orthorhombic C2H10N2Se5 in #18 by r2SCAN+D3(BJ) → density 2.714 g/cm³, mean distance to the nearest neighbour 1.324 Å, lattice constant a 9.937 Å, lattice constant b 12.64 Å, lattice constant c 4.451 Å, mean distance from the Se site to its first shell of neighbours 1.728 Å
HfAgCuAl in F-43m by r²SCAN → density 9.696 g/cm³, mean distance to the nearest neighbour 2.757 Å, lattice constant a 6.368 Å, mean distance from the Hf site to its 8 nearest neighbours 2.757 Å
orthorhombic Sr2Ga2Se5 in #46 by r²SCAN → density 4.775 g/cm³, mean distance to the nearest neighbour 2.557 Å, lattice constant a 17.67 Å, lattice constant b 7.786 Å, lattice constant c 7.174 Å, mean distance from the Ga site to its first shell of neighbours 2.583 Å
orthorhombic Mn3Cu2Ag3 in #71 by r²SCAN → density 8.373 g/cm³, mean distance to the nearest neighbour 2.687 Å, lattice constant a 3.888 Å, lattice constant b 3.987 Å, lattice constant c 15.75 Å, mean distance from the Ag site to its 12 nearest neighbours 2.810 Å
tetragonal Gd2O2Te in #139 by GGA-PBEsol → density 8.227 g/cm³, mean distance to the nearest neighbour 2.489 Å, lattice constant a 3.923 Å, lattice constant c 12.44 Å, mean distance from the Gd site to its 4 nearest neighbours 2.257 Å [expt.: a = 3.962, c = 12.532 Å (diffraction)]
CaPtPd2 in P4/mmm by r²SCAN → density 10.95 g/cm³, mean distance to the nearest neighbour 2.867 Å, lattice constant a 4.136 Å, lattice constant c 3.973 Å, mean distance from the Ca site to its 12 nearest neighbours 2.886 Å
B2 AgLa by r²SCAN → density 7.383 g/cm³, mean distance to the nearest neighbour 3.304 Å, lattice constant a 3.815 Å, mean distance from the Ag site to its 8 nearest neighbours 3.304 Å [expt.: a = 3.78 Å (CsCl type, 298 K)]
Mo3NbC2N2 in R-3m by r²SCAN → density 8.538 g/cm³, mean distance to the nearest neighbour 2.146 Å, lattice constant a 3.045 Å, lattice constant c 31.45 Å, mean distance from the Mo site to its 6 nearest neighbours 2.190 Å
trigonal ReMo2S3Se3 in #156 by r2SCAN+D3(BJ) → density 6.917 g/cm³, mean distance to the nearest neighbour 2.439 Å, lattice constant a 3.237 Å, lattice constant c 18.82 Å, mean distance from the Re site to its 6 nearest neighbours 2.454 Å
tetragonal Sc5RhAu4 in #123 by r²SCAN → density 9.822 g/cm³, mean distance to the nearest neighbour 2.891 Å, lattice constant a 3.342 Å, lattice constant c 16.89 Å, mean distance from the Au site to its 8 nearest neighbours 2.923 Å
tetragonal AuIn3As2S2 in #115 by GGA-PBEsol → density 6.067 g/cm³, mean distance to the nearest neighbour 2.547 Å, lattice constant a 4.218 Å, lattice constant c 11.62 Å, mean distance from the Au site to its 4 nearest neighbours 2.493 Å
HfNbMo2N4 in P-3m1, P-3m1 order with 0% unlike pairs by GGA-PBEsol → density 10.43 g/cm³, mean distance to the nearest neighbour 2.158 Å, lattice constant a 2.959 Å, lattice constant c 21.81 Å
trigonal Li2SnF6 in #150 by r²SCAN → density 4.033 g/cm³, mean distance to the nearest neighbour 1.961 Å, lattice constant a 8.711 Å, lattice constant c 4.635 Å, mean distance from the Sn site to its 6 nearest neighbours 1.974 Å
Cs2CuNiCl6 in P-3m1 by r²SCAN → density 3.721 g/cm³, mean distance to the nearest neighbour 2.652 Å, lattice constant a 7.212 Å, lattice constant c 5.951 Å, mean distance from the Cs site to its 12 nearest neighbours 3.671 Å
tetragonal La2SbO2 in #139 by r²SCAN → density 6.230 g/cm³, mean distance to the nearest neighbour 2.626 Å, lattice constant a 4.049 Å, lattice constant c 14.03 Å, mean distance from the La site to its 4 nearest neighbours 2.366 Å [expt.: a = 4.067, c = 13.705 Å (anti-ThCr2Si2 type tetragonal, powder)]
monoclinic Ga3Al2N4Sb in #8 by r²SCAN → density 5.451 g/cm³, mean distance to the nearest neighbour 2.022 Å, lattice constant a 11.30 Å, lattice constant b 3.310 Å, lattice constant c 8.308 Å, β of the conventional cell 120.2 °
tetragonal KRbNaHoF6 in #131 by GGA-PBEsol → density 4.111 g/cm³, mean distance to the nearest neighbour 2.346 Å, lattice constant a 6.239 Å, lattice constant c 8.851 Å
triclinic FeNiPt2 in #2 by GGA-PBEsol → density 15.89 g/cm³, mean distance to the nearest neighbour 2.577 Å, lattice constant a 4.613 Å, lattice constant b 5.258 Å, lattice constant c 5.275 Å, mean distance from the Fe site to its 12 nearest neighbours 2.644 Å [expt.: FeNiPt2 (ferronickelplatinum, P4/mmm): density 15.39 g/cm³]
triclinic Rb2K2Ag2AsP in #1, P1 atomic arrangement with 67% mixed pairs by r²SCAN → density 3.879 g/cm³, mean distance to the nearest neighbour 2.949 Å, lattice constant a 8.737 Å, lattice constant b 8.959 Å, lattice constant c 9.970 Å
rhombohedral LiNGeO in #148 by HSE → density 3.374 g/cm³, mean distance to the nearest neighbour 1.692 Å, lattice constant a 13.33 Å, lattice constant c 6.311 Å, mean distance from the Ge site to its first shell of neighbours 1.950 Å
tetragonal VAg5Zn4 in #123 by r²SCAN → density 9.018 g/cm³, mean distance to the nearest neighbour 2.773 Å, lattice constant a 2.860 Å, lattice constant c 19.18 Å, mean distance from the V site to its 12 nearest neighbours 2.855 Å
tetragonal Cs2FeBrF6 in #139, AFM stacking of FM (110) layers by r²SCAN → density 4.295 g/cm³, mean distance to the nearest neighbour 2.192 Å
L12 AgCu3 in Pm-3m by GGA-PBEsol → density 9.671 g/cm³, mean distance to the nearest neighbour 2.627 Å, lattice constant a 3.715 Å, mean distance from the Ag site to its 12 nearest neighbours 2.627 Å
hexagonal Mg3RuPd2Pb3 in #189 by r²SCAN → density 9.380 g/cm³, mean distance to the nearest neighbour 2.838 Å, lattice constant a 7.711 Å, lattice constant c 3.466 Å, mean distance from the Pb site to its 4 nearest neighbours 2.784 Å